1. CaPdBi2O6 (space group R3): DSH calculated Eg (direct) 3.113 eV
2. ScBi3Se4Te2 (space group #8): mTASK directionally averaged hole effective mass (harmonic mean) 0.674 m_e
3. ScSn2TaO6 (space group #38): PET-OMAD-S (machine-learned potential) atomic volume 13.6 Å3/atom
4. MgZn2SSe2 (space group #71): PET-MAD-S 1.6 (machine-learned potential) (remark: without LO-TO splitting) ω_max(Γ) 260 1/cm
5. Ba3Be3As2PH3 (space group #146): PET-OMAD-S (machine-learned potential) bulk modulus B 57 GPa
6. Nb5Ru3 (space group P4/mmm): r2SCAN atomic volume 16.4 Å3/atom
7. LaCoPtAs2 (space group #119): r2SCAN magnetic moment 0.35 μ_B/atom
8. SiC (space group P-6m2), -0.5% uniaxial strain along [11-20]: LDA atomic volume 13.1 Å3/atom; vs experimental value: unstrained SiC (R3m): volume 10.33 Å³/atom (diffraction)
9. RuCu2 (space group #71): MACE-MPA-0 (machine-learned potential) formation enthalpy 0.30 eV atom⁻¹
10. Sn3S2Se4 (space group Cm), +1.5% biaxial strain in the (001) plane: r2SCAN+D3(BJ) maximum first-shell bond length around sulfur 2.627 angstrom, εzz (z normal to the (001) plane) -1.192 %
11. WZrS2Se2 (space group P3m1), +1.6% biaxial strain in the (0001) plane: HSE06 calculated Eg 0.00 eV
12. Mn3MoRu2 (space group #123): r2SCAN (remark: doubtful) atomic volume 13.8 Å3/atom
13. Cd4Hg2S3TeSe2 (space group #8), under biaxial strain of -2.4% in the (001) plane: SevenNet-0 (machine-learned potential) E_strained − E_unstrained 7.176 meV/atom, average in-plane stress (tensile positive) -1.637 GPa
14. Ca3NbSn2O9 (space group #164): HSE06 formation enthalpy -2.28 eV atom⁻¹
15. CdZnPb2Sb4 (space group #82): HISS DOS near EF (about ±0.2 eV) 0.015 states/eV per atom
16. W5Mo4 (space group #139): MACE-MPA-0 (machine-learned potential) (remark: without LO-TO splitting) ω_max(Γ) 244 1/cm
17. LaAgSi (space group I41md): PBEsol atomic volume 23.0 Å3/atom
18. CoCu4In (space group #216): GAM (remark: not the ground state) magnetic moment 0.28 μ_B/atom
19. BaAgSnSb (space group #63): HSE06 formation enthalpy -0.59 eV atom⁻¹
20. BaMgPF (space group #129): r2SCAN elastic modulus C33 71.48 GPa, elastic modulus C44 30.18 GPa, Poisson's ratio (Voigt–Reuss–Hill average) 0.249, longitudinal sound velocity vl (polycrystalline) 4.875 km/s, vt (polycrystal) 2.818 km/s, Debye temperature from elastic constants 331.9 K
21. FePt (space group #123), keeping the TaPt lattice: PBEsol average nearest-neighbor distance 2.790 angstrom, average Fe-site bond length (12 nearest neighbors) 2.822 angstrom
22. Ti3Ta6MoW2 (space group Immm): EAM (force field) atomic volume 17.2 Å3/atom
23. Sn3P4 (space group P-43m): LDA directionally averaged hole effective mass (harmonic mean) 0.364 m_e, Hill-averaged shear modulus GH 33.95 GPa, Hill-averaged Young's modulus 82.83 GPa, elastic modulus C11 80.52 GPa, elastic modulus C12 33.64 GPa
24. NbAuLi (space group #67), keeping the NbAuAg lattice: PBEsol min. optical phonon freq. at Γ (imag. as negative) 38.91 1/cm
25. TiMo2 (space group #63): r2SCAN DOS near EF (about ±0.2 eV) 0.835 states/eV per atom, direction-averaged Drude plasma frequency 5.747 eV, product of resistivity and electron mean free path, averaged over directions 7.994 10⁻¹⁶ Ω m²
26. VWNbC3 (space group #44): PBEsol (remark: without LO-TO splitting) ω_max(Γ) 678 1/cm
27. SiTe2 (space group #122), uniaxial strain ε = -0.8% along [001]: r2SCAN mean transverse normal strain 0.391 %
28. AgCo2BO4 (space group #121): PBEsol (remark: not the ground state; without LO-TO splitting) ω_max(Γ) 883 1/cm
29. W4V2CN5 (space group #156), keeping the Nb4V2CN5 lattice: mBEEF calculated Eg 0.00 eV
30. Pb2AlTaO6 (space group #225), under biaxial strain of -3% in the (001) plane: HSE06 crystallographic density Dx 10.19 g cm⁻³, average nearest-neighbor distance 2.061 angstrom, shortest O nearest-neighbour distance 1.850 angstrom, maximum first-shell bond length around oxygen 2.033 angstrom, εzz (z normal to the (001) plane) 3.330 %
31. KBaAs (space group #216): PET-OMat-S+D3(BJ) (machine-learned potential) longitudinal sound velocity vl (polycrystalline) 3.135 km/s, vt (polycrystal) 1.547 km/s, Debye temperature from elastic constants 152.6 K
32. CdSiBi2 (space group #122): r2SCAN min. optical phonon freq. at Γ (imag. as negative) 17.31 1/cm